Task: estimate the r2SCAN result for CaHgSiO4·H2O in No. 9.
Answer: average volume of calcium atoms by Bader partitioning 11.9 Å^3, average volume of mercury atoms by Bader partitioning 22.3 Å^3, average volume of hydrogen atoms by Bader partitioning 1.5 Å^3, average volume of silicon atoms by Bader partitioning 2.8 Å^3 and average volume of oxygen atoms by Bader partitioning 15.6 Å^3

Q: What does r²SCAN+U give for NiMn2Fe3(PO4)6 in No. 1?
A: The electron DOS mass mde is 2.4 m_0, the electron effective density of states (Nc) at room temperature is 9.2e+19 cm⁻³, the ΔE to next CB (same spin) is 0.56 eV, the ΔE from CBM to opposite-spin CBM is 2.32 eV, the hole mass is 5.6 m_0 and the DOS effective mass m*_DOS (holes) is 4.4 m_0.

Q: What does r2SCAN give for Ba2Ru4Ge3As in No. 38?
A: The B0 is 69 GPa.

Q: What does r2SCAN give for NiTiS2 in Pnma?
A: The average volume of nickel atoms by Bader partitioning is 11.2 Å^3, the average volume of titanium atoms by Bader partitioning is 9.2 Å^3 and the average volume of sulfur atoms by Bader partitioning is 20.4 Å^3.

Task: estimate the r2SCAN result for intermetallic Co2Ni2Ga in No. 166.
Answer: modulus of rigidity 66.4 GPa, modulus of elasticity 178 GPa, transverse contraction ratio 0.34, theoretical density 8.93 g cm⁻³, bulk modulus B 187 GPa and elastic anisotropy index Aᵁ 6.3

Q: What does r²SCAN+rVV10 give for Sr2ZnAsP in No. 36?
A: The ratio of bulk modulus to shear modulus is 2.00, the longitudinal wave speed cL is 4.21 km s⁻¹, the sound velocity vT (shear mode) is 2.31 km s⁻¹, the mean sound speed is 2.57 km s⁻¹, the Debye temperature is 259 K and the amorphous limit of the lattice thermal conductivity is 0.56 W/m·K.

Task: estimate the r2SCAN result for Ca5Ge2Bi in I4/mcm.
Answer: modulus of rigidity 32.3 GPa, modulus of elasticity 76.7 GPa, transverse contraction ratio 0.19, theoretical density 4.01 g cm⁻³, bulk modulus B 40.4 GPa and elastic anisotropy index Aᵁ 0.17

Task: estimate the r2SCAN result for Ca2LaSbO6 in No. 14.
Answer: La quadrupolar coupling constant CQ (absolute value) 71.1 MHz, max. NQR freq. (La) 14.2 MHz, principal EFG component Vzz at the Sb site -2.75 ×10²¹ V/m², antimony electric field gradient (EFG) asymmetry parameter 0.79, Sb quadrupolar coupling constant CQ (absolute value) 36.1 MHz and max. NQR freq. (Sb) 9.90 MHz

Task: estimate the r2SCAN result for NaHoGeO4 in Pnma.
Answer: electron DOS mass mde 0.44 m_0, electron effective density of states (Nc) at room temperature 7.3e+18 cm⁻³, energy separation between the two lowest conduction bands 1.19 eV, hole mass 3.3 m_0, DOS effective mass m*_DOS (holes) 6.7 m_0 and effective density of states for holes at room temperature 4.3e+20 cm⁻³

Task: estimate the r2SCAN result for intermetallic NbNiGa in No. 216.
Answer: n(Nb 4d) per atom summed over filled states 4.2, centroid of the occupied Nb 4d PDOS (E_VBM = 0) -2.36 eV, n(Ni 3d) per atom summed over filled states 8.7, centroid of the occupied Ni 3d PDOS (E_VBM = 0) -2.76 eV, n(Ga 4s) per atom summed over filled states 1.1 and centroid of the occupied Ga 4s PDOS (E_VBM = 0) -6.92 eV

Q: What does r2SCAN give for Sc3PSe2 in No. 71?
A: The V/N is 20 Å3/atom.

Task: estimate the r²SCAN+rVV10 result for MgTeO3·6H2O in No. 146.
Answer: elastic modulus c11 75.9 GPa, elastic modulus c12 41.7 GPa, elastic modulus c13 20.3 GPa, elastic modulus c33 43.1 GPa, elastic modulus c44 8.7 GPa and elastic modulus c14 -1.5 GPa

Q: What does r2SCAN give for Cr2Mn3C2 in C2/c?
A: The elastic modulus c46 is -17.9 GPa.

Q: What does r2SCAN give for intermetallic TiWIr6 in No. 123?
A: The V/N is 14 Å3/atom.

Q: What does r2SCAN give for ThCd2Sn in P4/mmm?
A: The imaginary dielectric function ε2 (interband only) at 0.5 eV is 65, the imaginary dielectric function ε2 (interband only) at 0.75 eV is 48, the imaginary dielectric function ε2 (interband only) at 1 eV is 33, the imaginary dielectric function ε2 (interband only) at 1.25 eV is 29, the imaginary dielectric function ε2 (interband only) at 1.5 eV is 28 and the imaginary dielectric function ε2 (interband only) at 2 eV is 15.

Task: estimate the r²SCAN+U result for Rb2CoO4 (rubidium cobalt oxide) in No. 62.
Answer: V/N 18 Å3/atom

Task: estimate the r2SCAN result for La5Pd2As in I4/mcm.
Answer: Js 0.030 T and spin polarisation at the Fermi level 5 %

Q: What does HSE06 give for KCuAlF6 (potassium copper aluminum fluoride) in No. 62?
A: The computed Eg (direct) is 4.75 eV.

Q: What does r2SCAN give for TiRh2Cd in P4/mmm?
A: The real part of the dielectric function at 633 nm is 1.3 and the dielectric loss factor ε″ at 633 nm wavelength is 24.

Task: estimate the r2SCAN result for SmMn4Al8 in I4/mmm (remark: 4f levels left out).
Answer: computed electronic band gap 0.0 eV

Task: estimate the r²SCAN+rVV10 result for the 193Ir Mössbauer spectrum of IrSe2Br12 in C2/m.
Answer: δIS (Ir, rel. to Ir metal) -1.09 mm/s

Q: What does r2SCAN give for intermetallic CrFePd6 in No. 123?
A: The total magnetic moment per atom is 0.0 Bohr magnetons per atom.

Q: What does HSE06 give for CaMn2Cl6 (calcium manganese chloride) in No. 12?
A: The maximum magnitude of the atomic-sphere moment μ(Mn) is 4.51 Bohr magnetons.

Q: What does r²SCAN+rVV10 give for C6H8ClN3O5 in P-1?
A: The principal EFG component Vzz at the Cl site is -1.12 ×10²¹ V/m², the chlorine electric field gradient (EFG) asymmetry parameter is 0.45, the Cl quadrupolar coupling constant CQ (absolute value) is 2.21 MHz and the max. NQR freq. (Cl) is 1.14 MHz.

Task: estimate the r2SCAN result for intermetallic Ba5SrAg2 in No. 71.
Answer: theoretical density 3.99 g cm⁻³

Q: What does r²SCAN+rVV10 give for C7H5Br2NO2 in No. 2?
A: The mean net atomic charge of C from Bader analysis is 0.17 e, the mean net atomic charge of H from Bader analysis is 0.32 e, the mean net atomic charge of O from Bader analysis is -0.99 e, the mean net atomic charge of N from Bader analysis is -0.68 e and the mean net atomic charge of Br from Bader analysis is -0.06 e.

Task: estimate the r2SCAN result for intermetallic Ag2Au3Zn2 in No. 71.
Answer: nearest-neighbour bond length d(Ag–Zn) 2.66 Å, nearest-neighbour bond length d(Au–Zn) 2.70 Å and smallest gold–gold separation d_min 2.86 Å

Task: estimate the r2SCAN result for intermetallic Mg5Au6Al in No. 71.
Answer: Au 5d projected DOS at the Fermi level (states/eV per Au atom) 0.052 and Al 3p projected DOS at the Fermi level (states/eV per Al atom) 0.39

Task: estimate the r²SCAN+U result for NiWO4 (nickel tungsten oxide) in No. 12.
Answer: computed Eg (direct) 3.98 eV and computed band gap including spin-orbit coupling 3.66 eV
Experimentally, NiWO4 (P2/c) has a smallest direct gap of 3.0 eV (nanostructure, UV-Vis-NIR absorbance). Experimentally, NiWO4 (wolframite, P2/c) has a band gap of 2.97 eV.

Q: What does r²SCAN with spin–orbit coupling give for Ag2Zn2Mo3O12 (silver zinc molybdenum oxide) in No. 1?
A: The energy separation of the spin-split valence bands is 0.00 meV and the conduction-band spin splitting is 0.00 meV.

Task: estimate the r2SCAN result for AlP (aluminum phosphide) in No. 136.
Answer: B0 82 GPa
When AlP (F-43m) is measured, the bulk modulus is 95 GPa.

Q: What does r2SCAN give for BaGa2GeS6 in No. 1?
A: The B0 is 35 GPa.